Calculated properties

| compound | symmetry | theory | shear modulus G [GPa] | Young's modulus (Y) [GPa] | negative ratio of transverse to axial strain | calculated density [g/cm³] | hydrostatic bulk modulus [GPa] | elastic anisotropy (universal index) | measured |
|---|---|---|---|---|---|---|---|---|---|
| Sc4Co3Zn | P4/mmm, No. 123 | r2SCAN meta-GGA | 56.9 | 140 | 0.23 | 5.33 | 86.4 | 0.05 | - |
| Pd3Pt2Al | Cmmm, No. 65 | r2SCAN meta-GGA | 64.9 | 177 | 0.36 | 13.9 | 212 | 0.94 | - |
| CdZn3O4 | P3m1, No. 156 | r2SCAN meta-GGA | 31.3 | 87.1 | 0.39 | 6.04 | 133 | 0.46 | - |
| CaSb2F12 | C2 | r2SCAN+rVV10 | 10.3 | 26.3 | 0.27 | 4.03 | 18.8 | 1.5 | - |
| LaZrZn2 | P4/mmm, No. 123 | r2SCAN meta-GGA | 32.7 | 85.6 | 0.31 | 6.83 | 74.4 | 1.1 | - |
| Y2Pd2Sn | P4/mbm | r2SCAN meta-GGA | 33.1 | 89.0 | 0.34 | 7.72 | 95.5 | 0.25 | - |
| Sc6In2B | Fm-3m | r2SCAN meta-GGA | 51.6 | 124 | 0.20 | 4.35 | 70.2 | 0.19 | - |
| SmCuPb | P6_3/mmc, No. 194 | r2SCAN meta-GGA | 43.9 | 110 | 0.25 | 9.89 | 69.1 | 0.40 | - |
| Ba2Ag4Zn3Sn | P-4m2, No. 115 | r2SCAN meta-GGA | 14.5 | 39.9 | 0.37 | 7.03 | 52.5 | 1.7 | - |
| BaMoO4 | I4_1/amd, No. 141 | r2SCAN meta-GGA | 13.1 | 36.6 | 0.39 | 4.30 | 54.9 | 29 | BaMoO4 (I41/a): density 4.975 g/cm³ (298 K); BaMoO4 (scheelite, I41/a): bulk modulus 56 GPa (high-pressure synchrotron powder X-ray diffraction) |
| Sr2Fe2P2N | C2/m | r2SCAN meta-GGA | 45.9 | 113 | 0.23 | 4.67 | 68.3 | 0.47 | - |
| LaPdAl2 | Cmcm | r2SCAN meta-GGA | 38.0 | 98.4 | 0.30 | 5.78 | 78.8 | 0.75 | - |